First-principles data

[DFT-HSE06] Cs8AgAuBr6 (space group Immm): volume per atom = 51 Å³/atom
[PET-OMat-S (machine-learned potential)] Al₅AgCu₄ (space group P4/mmm): K0 = 106 GPa
[SevenNet-0 (machine-learned potential)] IrMg₂O₄ (space group P2/m): volume per atom = 11 Å³/atom
[DFT-r2SCAN] PtRuP (space group F4̄3m): volume per atom = 14 Å³/atom
[rev-vdW-DF2] Cu2MoTe4 (space group I-42m): lowest ω_opt(Γ) (< 0 if imaginary) = 59.30 cm-1
[DFT-r2SCAN] AlTiN₂ (space group R3̄m): calculated band gap = 0.0 eV
[DFT-HSE06] YLaSi₂O₇ (space group C2/m), ordering with C2 symmetry, 67% of pairs unlike: ρ = 4.357 g/cm3, average nearest-neighbor distance ⟨dNN⟩ = 1.751 Å, unit-cell parameter a = 10.69 Å, lattice constant b = 9.158 Å, c = 7.081 Å, lattice angle β of the conventional cell = 119.5 degrees
[rVV10] C₇H₅Br₂NO₂ (space group P1̄), +2% [010] uniaxial strain: reciprocal of the direction-averaged inverse hole effective mass = 2.782 m_0, strain-induced change in total energy = 0.441 meV atom⁻¹, uniaxial stress σ (positive in tension) = 0.542 GPa
[DFT-HSE06] lanthanum yttrium oxide (space group R3̄), (112̄0) biaxial strain, ε = -1.5%: volume per atom = 16 Å³/atom
[DFT-r2SCAN] GaInAs₂ (space group R3̄m), (112̄0) biaxial strain, ε = +1.5%: c = 19.38 Å, ρ = 6.533 g/cm3, average nearest-neighbor distance ⟨dNN⟩ = 2.707 Å, shortest As nearest-neighbour distance = 2.660 Å, longest As–neighbour distance in the first coordination sphere = 2.858 Å, εzz (z normal to the (112̄0) plane) = -1.364 %
[DFT (LDA)] potarite (HgPd), +3% [100]/[001] shear strain: DOS within ~0.2 eV of EF = 0.265 states/eV per atom, Fermi-surface average of vF = 10.06 10⁵ m/s, strain-induced change in total energy = 3.891 meV atom⁻¹, tangential stress = 2.425 GPa
[MGGAC] BiCrCl6 (space group C2), on the lattice of BiCrBr6 (remark: doubtful): reciprocal of the direction-averaged inverse hole effective mass = 4.712 m_0
[HSE06+D3(BJ)] SbBiTe₃ (space group C2/m) (remark: doubtful: it includes the strain energy of another functional's geometry): ΔHf = -0.1 eV/atom
[DFT-PBEsol] SnCdPb₃Te₅ (space group R3m) (remark: doubtful: the gap is so narrow that the bands may be inverted): electron effective mass m* = 0.12 m_0
[DFT-PBEsol] In₅Au₃Co₃Pd (space group P3m1): DOS within ~0.4 eV of EF = 0.792 states/eV per atom, electron spin polarization in an energy window around EF = -41.83 %, maximum site-projected spin moment = 0.908 Bohr magnetons
[DFT-HSE06] Mg5HgSe3Te3 (space group P3m1) (remark: doubtful: it includes the strain energy of another functional's geometry): ΔHf = -1.0 eV/atom
[MACE-MPA-0 (machine-learned potential)] SnHg₂Cu₄GeTe₈ (space group Amm2): ΔHf = -0.2 eV/atom
[HSE06@PBE] ZnMgSSe (space group R3m), (101̄0) biaxial strain, ε = +2%: calculated band gap = 2.7 eV
[MACE-MPA-0 (machine-learned potential)] TaZrSiGe (space group Pmmm): lowest ω_opt(Γ) (< 0 if imaginary) = -65.79 cm-1
[OFR2] ScMg5 (space group Cm), at 1 GPa: DOS within ~0.2 eV of EF = 0.670 states/eV per atom
[PET-OMat-S (machine-learned potential)] Pd₂Y (space group Fd3̄m): K0 = 114 GPa
[MS-B86bl] ZnRh₄Sc₂Ge (space group R3̄m) (remark: doubtful: it includes the strain energy of another functional's geometry): ΔHf = -0.9 eV/atom
[SevenNet-l3i5 (machine-learned potential)] GaSnBi2 (space group Fm-3m): elastic stiffness c11 = 31.17 GPa, elastic stiffness c12 = 40.72 GPa, elastic stiffness c44 = -2.01 GPa
[LAK] Al₃AgCoPdHf₃ (space group P6̄), fixed Hf₃PdCoCuAl₃ cell: DOS within ~0.2 eV of EF = 0.345 states/eV per atom
[DFT-r2SCAN] SnHgLi₂S₂Te₂ (space group P1): electron effective mass m* = 0.26 m_0
[DFT-HSE06] Mn₂CeBaO₆ (space group P4/mmm) (remark: doubtful: the cell isn't fully relaxed): DOS within ~0.2 eV of EF = 0.248 states/eV per atom, electron spin polarization in an energy window around EF = 100 %, maximum site-projected spin moment = 3.134 Bohr magnetons
[DFT-r2SCAN] AlInPAs (space group P3m1): volume per atom = 24 Å³/atom
[DFT-PBEsol] RbCdCl2Br (space group P4/mmm), +1% uniaxial strain along [001]: strain-induced change in total energy = 0.328 meV atom⁻¹, uniaxial stress σ (positive in tension) = 0.487 GPa
[DFT-PBEsol] CuCaAs (space group P6₃/mmc): ρ = 5.098 g/cm3, average nearest-neighbor distance ⟨dNN⟩ = 2.623 Å, unit-cell parameter a = 4.137 Å, c = 7.846 Å, average nearest-neighbor distance at the 3-coordinate Cu site = 2.389 Å; vs experiment: a = 4.188 Å (powder XRD)
[DFT-PBEsol] CdNi₂AgSc₄ (space group R3̄m): DOS within ~0.2 eV of EF = 0.748 states/eV per atom, Hill-averaged shear modulus GH = 30.28 GPa, Hill Young's modulus EH = 82.48 GPa, elastic stiffness c11 = 142.2 GPa, elastic stiffness c12 = 80.91 GPa, elastic stiffness c13 = 76.75 GPa
[DFT-PBEsol] Ru2Ir9Co (space group P4/mmm), +2.4% biaxial strain in the (001) plane, other dimensions held (remark: doubtful): total magnetic moment per atom = 0.1 μ_B/atom
[DFT-HSE06] Ni₄Y₂MgSi₃ (space group P4̄m2), (110) biaxial strain, ε = +1%: calculated band gap = 0.0 eV